{"compound": "zircon-type VCeO4", "method": "BEEF-vdW", "Ce spin moment [μB]": 0.92}
{"compound": "rock-salt KCl", "space_group": "Fm-3m", "method": "r2SCANh", "formation enthalpy [eV per atom]": -2.2, "measured": "formation enthalpy = -436.75 kJ/mol, or -2.2633 eV/atom (298.15 K)"}
{"compound": "ZrSi2", "space_group": "Cmcm", "method": "HSE06", "V/N [Å3/atom]": 17, "measured": "volume = 16.79 Å³/atom (diffraction)"}
{"compound": "wurtzite CdSe", "method": "PBE", "lattice constant a [angstrom]": 4.381, "unit-cell parameter c [angstrom]": 7.147, "measured": "a = 6.05 Å"}
{"compound": "BiTlS2", "space_group": "R-3m", "method": "vdW-DF3-opt2", "V/N [Å3/atom]": 27, "measured": "volume = 26.59 Å³/atom (295 K, diffraction)"}
{"compound": "Heusler Ni2NbGa", "space_group": "Fm-3m", "method": "vdW-DF-cx", "V/N [Å3/atom]": 13}
{"compound": "olivine-type Al2BeO4", "method": "revPBE", "V/N [Å3/atom]": 9, "measured": "volume = 8.12 Å³/atom (298 K, diffraction)"}
{"compound": "AlNdO3", "space_group": "R-3c", "method": "PBEsol", "static dielectric constant": 24, "measured": "static permittivity = 22.5 (rhombohedral, microwave frequencies)"}
{"compound": "tetragonal GdC2", "method": "PBE", "remark": "in its own antiferromagnetic order", "magnetic moment [μB/atom]": 0.0}
{"compound": "zinc-blende CdTe", "method": "LAK", "lattice constant a [angstrom]": 6.692, "measured": "a = 6.481 Å"}
{"compound": "CrCl2", "space_group": "Pnnm", "method": "r2SCAN+D4", "Cr spin moment [μB]": 3.40, "measured": "ordered moment = 3.68 μB (for Cr, 4.2 K)"}
{"compound": "Ir2EuSi2", "space_group": "I4/mmm", "method": "PBE0", "Eu spin moment [μB]": 6.85}
{"compound": "In2BaO4", "space_group": "P21/c", "method": "PBE+D3", "V/N [Å3/atom]": 15, "measured": "volume = 14.68 Å³/atom (diffraction)"}
{"compound": "Bi2Cs3I6Cl3", "space_group": "P-3m1", "system": "on the r2SCAN+rVV10 structure", "method": "HSE06", "calculated smallest valence-to-conduction band separation at the same k-point [eV]": 2.68, "measured": "optical gap = 2.07 eV"}
{"compound": "half-Heusler ZrNiSn", "space_group": "F-43m", "method": "PBE", "formation enthalpy [eV per atom]": -0.7}
{"compound": "ZrCuRbSe3", "space_group": "Cmcm", "method": "revTPSS", "formation enthalpy [eV per atom]": -1.2}
{"compound": "PtMn", "space_group": "P4/mmm", "system": "on the r2SCAN structure", "method": "RPA", "cohesive energy (E_c) [eV per atom]": 4.75}
{"compound": "TlCl", "space_group": "Pm-3m", "method": "vdW-DF3-opt2", "bulk elastic modulus [GPa]": 29, "measured": "bulk modulus = 23.6 GPa"}
{"compound": "Ti3O5(OH)2", "space_group": "C2/m", "method": "r2SCANh", "formation enthalpy [eV per atom]": -2.7}
{"compound": "1T-VSe2", "method": "LDA", "remark": "without LO-TO splitting", "highest optical phonon frequency at Γ [1/cm]": 363}
{"compound": "Cu3Ba2O4Cl2", "space_group": "I4/mmm", "method": "HSE06+D3", "formation enthalpy [eV per atom]": -1.7}
{"compound": "PtSe2", "space_group": "P-3m1", "method": "r2SCAN+rVV10", "lattice constant a [angstrom]": 3.729, "unit-cell parameter c [angstrom]": 5.271, "measured": "a = 3.732, c = 5.072 Å (CdI2 type)"}
{"compound": "columbite Nb2CaO6", "method": "r2SCANh", "calculated smallest valence-to-conduction band separation at the same k-point [eV]": 5.23}
{"compound": "chalcopyrite CuInSe2", "space_group": "I-42d", "method": "optB86b-vdW", "calculated VBM–CBM gap [eV]": 0.0, "measured": "band gap = 0.99 eV (chalcopyrite)"}
{"compound": "corundum-type V2O3", "method": "HSEsol", "calculated smallest valence-to-conduction band separation at the same k-point [eV]": 1.94, "measured": "V2O3 (C2/c): band gap = 0.6 eV (at an unstated temperature)"}
{"compound": "NaI", "space_group": "Fm-3m", "method": "revPBE+D3", "optical dielectric constant": 3.41, "measured": "electronic permittivity = 2.93 (square of refractive index)"}
{"compound": "Ag2RbSbS4", "space_group": "P3221", "method": "PBE0", "V/N [Å3/atom]": 27, "measured": "volume = 26.49 Å³/atom (diffraction)"}
{"compound": "InSb2S4Cl", "space_group": "C2/m", "method": "r2SCAN+D4", "lattice constant a [angstrom]": 19.985, "cell parameter along the b axis [angstrom]": 3.851, "unit-cell parameter c [angstrom]": 11.583, "beta [degrees]": 118.40, "measured": "a = 19.877, b = 3.852, c = 11.484 Å (293 K, X-ray diffraction, on the paper's own axes)"}
{"compound": "WBi2O6", "space_group": "Pca21", "system": "on the r2SCAN structure", "method": "HSE06", "calculated smallest valence-to-conduction band separation at the same k-point [eV]": 3.37}
{"compound": "Nb2K4S11", "space_group": "Pca21", "method": "r2SCANh", "calculated smallest valence-to-conduction band separation at the same k-point [eV]": 2.27}
{"compound": "γ-Ni31Si12", "method": "MS2", "formation enthalpy [eV per atom]": -0.4, "measured": "formation enthalpy = -1850 kJ/mol"}
{"compound": "orthorhombic perovskite ScSmO3", "method": "r2SCAN+rVV10", "lattice constant a [angstrom]": 5.761, "cell parameter along the b axis [angstrom]": 7.937, "unit-cell parameter c [angstrom]": 5.499, "measured": "a = 5.759, b = 7.963, c = 5.528 Å (orthorhombic perovskite, Pnma setting, powder X-ray diffraction, on the paper's own axes)"}